Within PET-OMAD-S (machine-learned potential), Hg3Ga (P6_3/mmc) is found to have an energy of formation of 0.02 eV/atom.

Within PET-OMat-S (machine-learned potential), Ga3B2As5 (R3m) is found to have an energy of formation of -0.01 eV/atom.

Within DFT (LDA), Ge2SbBiTe5 (P3m1) is found to have an energy of formation of -0.13 eV/atom.

Cs2Au2Br3Cl3 (Fmm2) was studied in r2SCAN+D3(BJ) (remark: doubtful: it includes the strain energy of another functional's geometry), where its energy of formation equals -1.24 eV/atom.

Within PET-OMat-S (machine-learned potential), VWSe2Te2 (P3m1) (remark: doubtful: it includes the strain energy of another functional's geometry) is found to have an energy of formation of -0.37 eV/atom.

Within MACE-MPA-0 (machine-learned potential), PbSi5C3Ge3 (P3m1) is found to have an energy of formation of 0.16 eV/atom.

In experiments on HfCl3 (phase not stated), the formation enthalpy is -195 kcal/mol (298 K). HfCl3 (hafnium trichloride) (P-31m) was studied in rSCAN (remark: doubtful: it includes the strain energy of another functional's geometry), where its energy of formation equals -1.89 eV/atom.

Within DFT-PBE, In2GaAs3 (Imm2) (remark: doubtful: it includes the strain energy of another functional's geometry) is found to have an energy of formation of -0.26 eV/atom.

In experiments on InSb (F-43m), the formation enthalpy is -30.5 kJ/mol. zinc-blende InSb (F-43m) was studied in SCAN (remark: doubtful: it includes the strain energy of another functional's geometry), where its energy of formation equals -0.17 eV/atom.

Hf3Se2S4 (P-1) was studied in r2SCAN+D3(BJ), where its energy of formation equals -1.78 eV/atom.

Within PET-OMat-S+D3(BJ) (machine-learned potential), Ga5Al3Te8 (P3m1) is found to have an energy of formation of -0.31 eV/atom.

ZrTi3Si4 (Cc) was studied in DFT-PBE, where its energy of formation equals -0.79 eV/atom.

MgLu2S4 (I-42d) was studied in DFT-PBEsol, where its energy of formation equals -1.87 eV/atom.

Cs2TaNbO6 (P4/mmm) was studied in DFT-PBE (remark: doubtful: it includes the strain energy of another functional's geometry), where its energy of formation equals -2.29 eV/atom.

Gd2GaAlO6 (R-3) was studied in DFT-PBE, where its energy of formation equals -2.91 eV/atom.

Within DFT-PBEsol, Cu3Bi2PS6 (P-3m1) is found to have an energy of formation of -0.19 eV/atom.

ZrTiS4 (P2_12_12) was studied in DFT-PBE, where its energy of formation equals -1.31 eV/atom.

Within DFT-PBE, PbGeSe2 (P4mm) (remark: doubtful: it includes the strain energy of another functional's geometry) is found to have an energy of formation of -0.20 eV/atom.

Within DFT-r2SCAN, BaSrCdAs2 (P3m1) (remark: doubtful: it includes the strain energy of another functional's geometry) is found to have an energy of formation of -1.00 eV/atom.

Within SevenNet-0 (machine-learned potential), ScBi2AlO6 (R3) is found to have an energy of formation of -2.26 eV/atom.

Experiment gives Al3Ni2 (P-3m1) a formation enthalpy of -283 kJ/mol (δ, 298 K). δ-Al3Ni2 was studied in DFT-PBEsol, where its energy of formation equals -0.63 eV/atom.

Within PET-OMAD-S (machine-learned potential), Sn4S7Se (R3m) is found to have an energy of formation of -0.42 eV/atom.

YScSi2O7 (C2/m) (C2 chemical order, 67% hetero-pairs) was studied in DFT-PBE (remark: doubtful: it includes the strain energy of another functional's geometry), where its energy of formation equals -3.18 eV/atom.

Cd4HgS2Te3 (Cm) was studied in rSCAN (remark: doubtful: it includes the strain energy of another functional's geometry), where its energy of formation equals -0.53 eV/atom.